Calculated properties

Mn10Fe10B19 (P1, no. 1)
functional: DFT (r2SCAN)
net magnetic moment: 1.1 μB/atom

CsTl4F5 (P-1, no. 2)
functional: DFT (r2SCAN)
theoretical band gap: 3.5 eV

LuMo3B8 (P6/mmm, no. 191)
functional: DFT (r2SCAN)
density: 8.31 g/cm³
energy above competing phases: 102 meV/atom
cohesive energy: 6.36 eV/atom
states at Fermi level: 0.36 per eV per atom

MoO3 (Pm, no. 6)
functional: G0W0 from r²SCAN
theoretical excess of the least direct gap over the band gap by G0W0, before the exciton: 1.10 eV

Sc2Cl3 (P6_322, no. 182)
functional: DFT (r2SCAN)
formation energy: -1.9 eV/atom

Sr2CaIr3 (P6_3/mmc, no. 194)
functional: DFT (r2SCAN)
bulk modulus: 90 GPa

Lu2MgGe2 (P4/mbm, no. 127)
functional: DFT (r2SCAN)
density: 8.27 g/cm³
energy above competing phases: -38 meV/atom
cohesive energy: 4.41 eV/atom
states at Fermi level: 0.24 per eV per atom

CuVCl3 (R-3c, no. 167)
functional: r²SCAN+U
volume: 20 Å³/atom

CoRuCl6 (R3)
functional: r²SCAN+U+rVV10
net magnetic moment: 0.1 μB/atom

Rb2Ti2O5 (C2/m, no. 12)
functional: DFT (r2SCAN)
volume: 17 Å³/atom

Ca2LaBiO6 (Pc)
functional: DFT (PBE)
net magnetic moment: 0.0 μB/atom

SrPbZr2S6 (Pmc2_1, no. 26)
functional: DFT (r2SCAN)
volume: 24 Å³/atom

VO2 (P2_1, no. 4)
functional: r²SCAN+U
density: 4.70 g/cm³
measured: VO2 (P21/c): density 4.65 g/cm³

V2O5 (Fdd2)
functional: DFT (r2SCAN)
volume: 20 Å³/atom
measured: V2O5 (Pmmn): volume 12.65 Å³/atom (diffraction)

AlF3 (P42/mnm)
functional: DFT (PBEsol)
density: 3.32 g/cm³
measured: AlF3 (trigonal, R-3c): density 3.1 g/cm³

PbS2O6 (R-3)
functional: r²SCANh
formation energy: -1.4 eV/atom